Calculated properties

GW (G₀W₀@PBEsol) gives lead metastannate (P4mm) a calculated minimum direct band gap of 2.992 eV. As measured, PbSnO3 (Fd-3m) has a band gap of 2.8 eV (powder, UV-vis diffuse reflectance).